Calculated properties

compound & space group & system & functional & remark & result & experimental value \\
\hline
La$_3$As$_2$Se & Immm, No. 71 & - & DFT (r2SCAN) & - & net magnetic moment 0.0 μB/atom & - \\
GaAl2N3 & Cm & - & Boltzmann equation in r2SCAN & - & share of the lattice thermal conductivity that is tunnelling between modes at 300 K by the Boltzmann equation in r2SCAN 0.00 %; ratio of the best direction's lattice thermal conductivity to the worst's at 300 K by the Boltzmann equation in r2SCAN 1.48; lattice thermal conductivity in its worst direction at 300 K by the Boltzmann equation in r2SCAN 105.78 W/(m K); mean width of the phonons, as a share of their frequency, in r2SCAN at 300 K 0.3 %; mean lattice thermal conductivity at 300 K by the Boltzmann equation in r2SCAN 129.26 W/(m K) & - \\
SrCaYBiO$_6$ & P$\bar{1}$, No. 2 & - & an independent-particle absorption spectrum (r2SCAN, shifted to HSE06's gap) & - & calculated height of the onset of absorption above the band gap 0.35 eV; birefringence at 589 nm 0.024; refractive index at 589 nm 2.03 & - \\
Sr$_3$Ir(CN)$_3$ & P6$_3$/m, No. 176 & - & r2SCAN's bands fitted to HSE06's (with spin-orbit coupling) & - & band gap of the bands used, in HSE06 with spin-orbit coupling 1.58 eV & - \\
Y$_3$GaS$_6$ & Cmc2$_1$, No. 36 & - & TASK & - & calculated band gap 3.3 eV & band gap = 2.88 eV (powder, optical absorption edge) \\
Fe$_3$Co$_2$ & I4/mmm, No. 139 & - & DFT (r2SCAN) & - & volume 12 Å³/atom & - \\
ordered In$_{1.5}$Al$_{0.5}$O$_3$ & R$\bar{3}$, No. 148 & - & hybrid DFT (HSE06) & - & calculated least direct gap 3.49 eV & - \\
LuZnAsO & P4/nmm & (103) surface & DFT (r2SCAN) & may be polar & surface energy 0.9 J/m2 & - \\
TaGe & Pnma, No. 62 & (110) surface & DFT (r2SCAN) & - & work function 4.6 eV & - \\
LaNiCuSn$_2$ & P4/nmm, No. 129 & (101) surface, NSP calculation & DFT (r2SCAN) & - & work function 3.3 eV & - \\
GaTaN$_2$ & P6$_3$/mmc, No. 194 & - & DFT (r2SCAN) & - & net magnetic moment 0.0 μB/atom & - \\
cubic hafnium pyrovanadate & Pa$\bar{3}$, No. 205 & - & r2SCAN+U & - & density 3.73 g/cm³; energy above competing phases -39 meV/atom & - \\